HSE03 gives the CeO (001) surface in Fm-3m, no. 225 (12.3 Å film) a calculated band gap of 0.00 eV.
HSE06 gives the W2NiCoP4 (11-20) surface in P-3m1, no. 164 (8.2 Å film) a calculated band gap of 0.00 eV.
HSEsol gives the Ga3Rh2Ru (10-10) surface in P-3m1, no. 164 (11.0 Å film) a calculated band gap of 0.00 eV.
PBEsol+DMFT gives the In2Ni2Ca (100) surface in I4/mmm, no. 139 (4.3 Å film) a calculated band gap of 0.00 eV.
Experimentally, bulk CdCu2GeSe4 (wurtz-stannite, Pmn21) has a band gap of 1.2 eV (300 K, direct). SOGGA gives the orthorhombic CdCu2GeSe4 (110) surface (10.4 Å film) a calculated band gap of 0.70 eV.
HSE06 predicts that the GaHf3N (110) surface in Cmcm, no. 63 (9.5 Å film) has a calculated band gap of 0.00 eV.
HSE06 predicts that CoMgLi2F6 in R3, no. 146 has a calculated band gap of 5.24 eV.
PBEsol predicts that ScCs3F6 in Fm-3m, no. 225 has a calculated band gap of 6.33 eV.
HSE06 gives the GaInS2 (010) surface in P21/m, no. 11 (7.3 Å film) a calculated band gap of 2.36 eV.
HSE06 predicts that Cu2ZnSiS3Te in Cm has a calculated band gap of 1.90 eV.
r2SCAN gives the AuHf4S8 (001) surface in F-43m, no. 216 (10.4 Å film) a calculated band gap of 0.00 eV.
rev-vdW-DF2 predicts that the SnRh2 (110) surface in Pnma, no. 62 (10.0 Å film) has a calculated band gap of 0.00 eV.
M06-HF gives Sc5RbTe7Se in Cm, no. 8 a calculated band gap of 5.93 eV.
r2SCAN+rVV10 predicts that Ni6Pt2Fe in C2/m, no. 12 has a calculated band gap of 0.00 eV.
r2SCAN gives the La3Si2C2 (100) surface in I4/mmm, no. 139 (9.5 Å film) a calculated band gap of 0.00 eV.
Measurements on bulk ZnGeN2 (beta-NaFeO2-type orthorhombic, Pna21) find a band gap of 3.4 eV (powder, UV-vis diffuse reflectance). vdW-DF-cx predicts that the (010) surface of orthorhombic ZnGeN2 in Pna21 (9.6 Å film) has a calculated band gap of 1.73 eV.
HLE17 predicts that the (110) surface of LaAsP in P21/c (10.1 Å film) has a calculated band gap of 0.00 eV.
HSE06 gives AgYMg2 in F-43m, no. 216 a calculated band gap of 0.00 eV.
DD-RSH-CAM gives Cs3CrF6 in Fm-3m a calculated band gap of 11.05 eV.
r2SCAN+SOC gives the (001) surface of Ta2NbW3Mo6 in Immm (20.1 Å film) a calculated band gap of 0.00 eV.
HSE06+D3(BJ) predicts that Ta2CSeTe in P3m1, no. 156 has a calculated band gap of 0.00 eV.
HSEsol+SOC gives the Pb5STe4 (010) surface in C2/m, no. 12 (6.7 Å film) a calculated band gap of 0.18 eV.
PBEsol gives the Mo6TaTi2 (100) surface in C2/m, no. 12 (7.7 Å film) a calculated band gap of 0.00 eV.
HSE06 predicts that Al5Co2Ru3 in P2/m, no. 10 has a calculated band gap of 0.00 eV.
HSE06 predicts that VW4Si10 in Fmmm has a calculated band gap of 0.00 eV.
WC gives Al2Se2Te in I41md, no. 109 a calculated band gap of 2.40 eV.
LDA+U gives the MnLiF4 (010) surface in P21/c, no. 14 (9.3 Å film) a calculated band gap of 2.04 eV.
r2SCAN gives the NiAgRb2F6 (110) surface in Fm-3m, no. 225 (5.9 Å film) a calculated band gap of 0.79 eV.
In experiments on bulk CuCsBr3 (orthorhombic, face-sharing octahedral dimers, C2221), the band gap is 1.8 eV (powder, 300 K, diffuse reflectance UV-Vis). HSE06 gives the CuCsBr3 (100) surface in I4/mmm, no. 139 (3.7 Å film) a calculated band gap of 0.71 eV.
HSE06 predicts that the Mo3VNb (001) surface in Cmcm, no. 63 (4.4 Å film) has a calculated band gap of 0.00 eV.
HSE06 gives Ni3Pd2GeSi3 in Amm2, no. 38 a calculated band gap of 0.00 eV.
LDA gives an atomically thin sheet of ZnSnS2 in P63mc, no. 186 (4 layers) a calculated band gap of 0.00 eV.